Simulation summary

LiMn3O6 in Cm | r²SCAN | V/N 9.5 Å³/atom
thallium lead oxide Tl2PbO2 in Pna2_1 | r2SCAN+rVV10 | V/N 22.5 Å³/atom
tantalum iron arsenide TaFe4As2 in P4_2/mnm | r²SCAN | V/N 13.3 Å³/atom
WZnTeO6 in P2_12_12 | r²SCAN | V/N 13.2 Å³/atom
Co2Y hexaferrite (Fe6CoBaO11) | r2SCAN+U | V/N 11.5 Å³/atom
magnesium zinc nitride MgZn2N2 in P-3m1 | r2SCAN+rVV10 | V/N 10.8 Å³/atom
thallium lutetium sulfide TlLu5S8 in C2/m | r²SCAN | V/N 25.0 Å³/atom
silver copper chloride AgCuCl4 in P-1 | r2SCAN+D4 | V/N 22.4 Å³/atom
manganese iron selenide Mn5Fe2Se8 in P-42m | r²SCAN | V/N 24.9 Å³/atom
thallium monobromide in R3m | rev-vdW-DF2 | V/N 40.7 Å³/atom [measured: TlBr (Pm-3m): volume 31.52 Å³/atom (diffraction)]
LaOs2P2 in P4/nmm | r²SCAN | V/N 16.9 Å³/atom
lanthanum rhenium carbide LaReC2 in Pnma | r²SCAN | V/N 15.0 Å³/atom
Co7Ga intermetallic in P-6m2 | r²SCAN | V/N 11.0 Å³/atom
thallium tin arsenide TlSnAs2 in P3m1 | r²SCAN | V/N 28.3 Å³/atom
Ni2In5Sn in Amm2 | r²SCAN | V/N 21.2 Å³/atom
NbVMoO8 in Cm | r²SCAN | V/N 13.5 Å³/atom
thorium zinc germanide ThZnGe in P6_3/mmc | GGA-PBE | V/N 21.8 Å³/atom
ZnRb2GeTe4 in C2 | r²SCAN | V/N 38.8 Å³/atom
calcium manganese sulfide Ca4MnS5 in R-3m | r²SCAN | V/N 21.9 Å³/atom
magnesium palladium fluoride MgPdF6 in R-3 | GGA-PBE | V/N 13.0 Å³/atom [measured: volume 12.06 Å³/atom (diffraction)]
Fe2La2Si2N in C2/m | r²SCAN | V/N 18.2 Å³/atom
BaNi2As2O8 in R-3 | GGA-PBE | V/N 13.5 Å³/atom [measured: volume 12.82 Å³/atom (diffraction)]
lithium rhodium ruthenium iodide LiRhRuI6 in Fdd2 | r2SCAN+rVV10 | V/N 30.0 Å³/atom
indium vanadium iodide In2VI4 in Pbam | GGA-PBE | V/N 40.0 Å³/atom